First-principles data

Q: What does HISS give for Al₂CaS₄ (space group I422)?
A: The calculated VBM–CBM gap is 5.2 eV.
In the lab, Al2CaS4 (Fddd) shows a band gap of 4.83 eV (single crystal, 13 K, optical absorption).

Task: estimate the HSE06 hybrid DFT result for AuRb₃Br₂ (space group I4/mmm).
Answer: ΔEf -1.4 eV atom⁻¹

Task: estimate the MACE-MPA-0+D3(BJ) (machine-learned potential) result for KCsTe (space group F-43m).
Answer: polycrystalline P-wave velocity 2.382 km s⁻¹, transverse elastic wave velocity in the polycrystal 1.021 km s⁻¹ and Debye temperature (elastic) 92.78 K

Task: estimate the HISS result for Al₅PBi₂Sb₂ (space group R3m) (+0.8% (0001) biaxial strain).
Answer: calculated direct gap Eg,dir 0.757 eV, strain energy 1.466 meV atom⁻¹ and mean in-plane stress σ∥ (positive = tensile) 1.031 GPa

Task: estimate the r2SCAN meta-GGA result for CdS (space group P3₁21) (remark: doubtful: this method may have relaxed the cell to another structure than the given one).
Answer: calculated direct gap Eg,dir 1.596 eV
In experiments on CdS (P63mc), the band gap is 2.5 eV.

Task: estimate the r2SCAN meta-GGA result for Ba2IrCu (space group R3m).
Answer: a 4.389 Å, unit-cell edge length c 25.45 Å, mass density 6.224 g/cc, mean nearest-neighbor separation 2.887 Å, shortest bond length from Ba to its first coordination sphere 3.240 Å and longest center-to-vertex distance in the Ba coordination polyhedron 3.242 Å

Q: What does HSE06 hybrid DFT give for LaN₂ (space group C2/c)?
A: The calculated VBM–CBM gap is 0.0 eV.

Q: What does DFT (PBEsol) give for ordered Si₀.₄₃₇₅Ge₀.₅₆₂₅ (space group P3m1)?
A: The ΔEf is 0.0 eV atom⁻¹.

Task: estimate the DFT (PBEsol) result for CaMg7O8 (space group P3m1) (remark: without LO-TO splitting).
Answer: top zone-centre optical mode 575 1/cm

Q: What does PBEsol on HSE06 bands+SOC give for NaLiBe2P2 (space group P-3m1)?
A: The orientation-averaged electron mobility at room temperature is 68.10 cm² V⁻¹ s⁻¹, the electron mobility perpendicular to the c axis at room temperature is 58.30 cm² V⁻¹ s⁻¹, the electron mobility parallel to c at room temperature is 87.71 cm² V⁻¹ s⁻¹, the directionally averaged hole mobility at room temperature is 56.77 cm² V⁻¹ s⁻¹, the μh (⊥ c, 300 K) is 82.35 cm² V⁻¹ s⁻¹ and the hole mobility μh along [001] at room temperature is 5.625 cm² V⁻¹ s⁻¹.

Q: What does PBEsol+DMFT give for Zn₄Ni₂Mn (space group R-3m)?
A: The maximum long-time d-shell magnetic moment in the paramagnetic phase is 3.336 μ_B and the largest instantaneous d-shell moment m_inst is 3.497 μ_B.

Q: What does OFR2 give for Pd₃Mg₂Sb (space group P-3m1)?
A: The density of electronic states g(E) within roughly 0.2 eV on either side of the Fermi level is 0.346 states/eV per atom.

Task: estimate the DFT (PBEsol) result for ZrMg₂O₄ (space group C2/m).
Answer: static k value 15

Q: What does DFT (PBEsol) give for Sr3AlO (space group Pm-3m)?
A: The density of electronic states g(E) within roughly 0.2 eV on either side of the Fermi level is 1.023 states/eV per atom, the Voigt–Reuss–Hill shear modulus is 19.57 GPa, the VRH Young's modulus is 51.00 GPa, the c11 is 54.91 GPa, the c12 is 37.23 GPa and the c44 is 33.05 GPa.

Task: estimate the DFT-LDA result for BeZnS2 (space group Pmn21).
Answer: energy relative to the P-4m2 phase -6.79 meV atom⁻¹

Task: estimate the DFT-LDA result for Sn₃Se₄Te₂ (space group P-3m1) (remark: doubtful: it relaxed to a cell whose proportions differ from the given one's by over 8%).
Answer: density of electronic states g(E) within roughly 0.2 eV on either side of the Fermi level 0.347 states/eV per atom